At the SCAN level, CrRh3 (space group Pm-3m) shows a magnetic moment per atom of 0.46 μB per atom. According to DFT (PBEsol), hexagonal MnCoGe (space group P63/mmc) (+1.5% uniaxial strain along [11-20]) has a magnetic moment per atom of 0.93 μB per atom. As measured, unstrained MnCoGe (Ni2In type, P63/mmc) has a saturation moment per atom of 0.92 μB (approximate). According to HISS, Ni5AuAg2 (space group Fmm2) has a magnetic moment per atom of 0.63 μB per atom. At the DFT (PBEsol) level, Ba2CuNiO4 (space group C2/m) (ε_biax = -3% in the (001) plane, all other strains zero) shows a magnetic moment per atom of 0.12 μB per atom. According to HSEsol, Ca2AlCoO5 (space group P1) (remark: not the ground state) has a magnetic moment per atom of 0.33 μB per atom. According to HSE06 hybrid DFT, Ag2CoSnS4 (space group I-42m) (+1.6% biaxial strain in the (100) plane) has a magnetic moment per atom of 0.00 μB per atom. According to BLYP+U, GdCuO2 (space group P63/mmc) has a magnetic moment per atom of 1.75 μB per atom. At the AM05 level, Fe3GaSi2 (space group P6/mmm) (ε_biax = +1.6% in the (0001) plane, all other strains zero) shows a magnetic moment per atom of 0.00 μB per atom. At the r2SCAN+rVV10 level, CoNi5 (space group Cmmm) shows a magnetic moment per atom of 0.93 μB per atom. According to DFT (PBEsol), Zr3MnO (space group Pm-3m) (-3% axial strain along [110] at fixed cross-section) has a magnetic moment per atom of 0.51 μB per atom. According to v2-sregTM, TaVTi4Ga2 (space group I4/mmm) (+1% biaxial strain in the (001) plane) has a magnetic moment per atom of 0.25 μB per atom. At the DFT (PBEsol) level, K2MnCl4Br2 (space group I4/mmm) (+2.4% biaxial strain in the (001) plane, other dimensions held) shows a magnetic moment per atom of 0.33 μB per atom. According to PBEsol+SOC, La2NiO2 (space group I4/mmm) (remark: doubtful: the cell's symmetry or starting geometry may have kept it from a lower structure) has a magnetic moment per atom of 0.00 μB per atom. According to HSE06 hybrid DFT, MnFeCoSn (space group Pmmm) (keeping the MnCoRuSn lattice) has a magnetic moment per atom of 2.08 μB per atom. Experimentally, unstrained MnFeCoSn (F-43m) has a saturation moment per atom of 1.025 μB (5 K, SQUID-VSM magnetometry). At the HSE06 hybrid DFT level, La2Co4Bi3As (space group Amm2) (remark: doubtful: the cell isn't fully relaxed) shows a magnetic moment per atom of 0.69 μB per atom. At the LDA (VWN) level, L12 MnPt3 (space group Pm-3m) ((111) in-plane biaxial strain of +2%) shows a magnetic moment per atom of 1.05 μB per atom. Experiment gives unstrained MnPt3 (Cu3Au type, Pm-3m) a saturation moment per atom of 1.03 μB (77 K).